Calculated properties

[DFT-PBEsol] Hf2Nb3N5 [I4/mmm]: cell volume per atom = 10.9 Å³ per atom
[DFT-PBEsol] Fe2PtNi [Pmmm]: cell volume per atom = 12.2 Å³ per atom
[DFT-PBE] HfTaC2 [P2/m], P4/mmm configuration: cell volume per atom = 11.8 Å³ per atom
[PBE+U] Gd2Ru7Tl2In14 [Cmmm]: cell volume per atom = 22.2 Å³ per atom
[DFT-PBE] V2NbC3 [P-3m1]: cell volume per atom = 9.8 Å³ per atom
[DFT (r2SCAN)] HfW2TaSi4 [Pm]: cell volume per atom = 15.1 Å³ per atom
[DFT (r2SCAN)] Ga3N2P [P3m1]: cell volume per atom = 14.1 Å³ per atom
[DFT (r2SCAN)] Y4AsO4Cl [P2/m], +0.5% strain applied along the [010] axis: cell volume per atom = 17.2 Å³ per atom
[DFT (r2SCAN)] LuCuSn [P63mc], +0.8% biaxial strain parallel to (10-10): cell volume per atom = 20.7 Å³ per atom
[DFT-PBEsol] Cu2OSe [R-3m]: cell volume per atom = 12.3 Å³ per atom
[DFT-PBE] β-ZrSi, -2.25% biaxial strain parallel to (010): cell volume per atom = 17.1 Å³ per atom [measured: unstrained ZrSi (Cmcm): volume 17.49 Å³/atom (diffraction)]
[rigid-ion Morse (force field)] tetragonal ZrO2 (remark: doubtful): cell volume per atom = 11.0 Å³ per atom [measured: volume 11.13 Å³/atom (diffraction)]
[PET-OMat-S+D3(BJ) (machine-learned potential)] CdI2-type HfSe2, external pressure of 1 GPa: cell volume per atom = 23.7 Å³ per atom
[WC] Hf2ZrVO8 [Pmm2]: cell volume per atom = 10.5 Å³ per atom
[DFT (r2SCAN)] Mg2STe [P4/mmm], external pressure of 8 GPa: cell volume per atom = 19.9 Å³ per atom
[DFT (r2SCAN)] hexagonal diamond Si [P63/mmc]: cell volume per atom = 20.1 Å³ per atom [measured: Si (Fd-3m): volume 20.02 Å³/atom (diffraction)]
[PET-MAD-S 1.6 (machine-learned potential)] Al3BN4 [Pm]: cell volume per atom = 9.2 Å³ per atom
[DFT-PBE] PdNiGe [P3m1], -0.8% biaxial strain parallel to (0001): cell volume per atom = 14.3 Å³ per atom
[DFT-PBE] V3CN2 [R32]: cell volume per atom = 8.8 Å³ per atom
[optB88-vdW] Nb3W2Mo [P3m1]: cell volume per atom = 17.0 Å³ per atom
[vdW-DF-C09] MnCo [Amm2]: cell volume per atom = 10.1 Å³ per atom
[DFT-PBE] NiCu3 [R-3m]: cell volume per atom = 11.6 Å³ per atom
[SevenNet-l3i5 (machine-learned potential)] Cs2CuScCl6 [P-3m1]: cell volume per atom = 29.6 Å³ per atom
[SevenNet-l3i5 (machine-learned potential)] NaLaZr2O6 [Pmm2]: cell volume per atom = 14.6 Å³ per atom